Crystal, Space group, Method, Volume [Å³/atom], expt.
AuGa2, Fm-3m, DFT-r2SCAN, 19.0, volume = 18.57 Å³/atom (diffraction)